Computed values

[PBEsol] YCs, (10-10)-cut slab, approx. thickness 8 Å, K instead of the outermost Cs: work function = 2.41 eV
[PBE] 1T-RhTe2(11-20) in P-3m1, 9.8 Å thick: work function = 4.79 eV
[PBE] AgNaCl2 in P3m1, point defect Cd_Na (site 2 of 3), 16.7% Cd doping (remark: doubtful): net spin moment of the cell = 0.222 μB, largest spin moment on one atom = 0.052 μB
[LDA] ScAlO3 in C2/m, (100) surface, 10.6 Å film: computed band gap = 2.75 eV
[r2SCAN+D3(BJ)] CdPSe3 in R-3, sheet, 2 layers: computed band gap = 1.75 eV [experiment: bulk CdPSe3 (R-3): band gap = 2.29 eV]
[PBEsol] GeSnO4 in Cmmm, point defect N_O (next to 2 Ge and 1 Sn), 1 out of 16: computed widest gap near the Fermi level = 0.840 eV, computed gap between filled and empty levels = 0.840 eV
[PBE] MoWC(100) in I-4m2, 8.6 Å thick: density of states within about 0.2 eV of the Fermi level = 0.633 states/eV per atom
[PBE] Rh3Te2(100) in Cmcm, 7.4 Å thick (remark: doubtful: it includes the strain energy of another functional's geometry): surface energy = 0.65 J/m2
[HSE06] Al2BAs3 in P3m1, neutral point defect V_Al (site 1 of 2), 24-atom supercell (remark: doubtful): net spin moment of the cell = 0.500 μB, largest spin moment on one atom = 0.084 μB
[r²SCAN] TiS in P-6m2 (remark: doubtful): density of states within about 0.2 eV of the Fermi level = 0.155 states/eV per atom
[PBE] B2 ScAg in Pm-3m, (110) surface, 12.2 Å film: surface energy = 1.10 J/m2
[LDA] CrVTi4C4 in C2/m: lattice constant a = 14.09 Å, lattice constant b = 2.965 Å, lattice constant c = 5.127 Å
[PBE] AuSbTe2 in R3m, Ni substituting for Au, 1 in 7: density of states within about 0.4 eV of the Fermi level = 0.575 states/eV per atom
[HSE06@PBE] SnO2(0001) in P3_121, 12.5 Å thick: electron affinity = 5.54 eV [experiment: SnO2 (P42/mnm): electron affinity = 4.9 eV]
[HSE06] Al3Ga2Sb5(11-20) in Cm, 6.5 Å thick: electron affinity = 4.60 eV
[PBEsol] hexagonal Ag2O in P-3m1: density of states within about 0.4 eV of the Fermi level = 0.573 states/eV per atom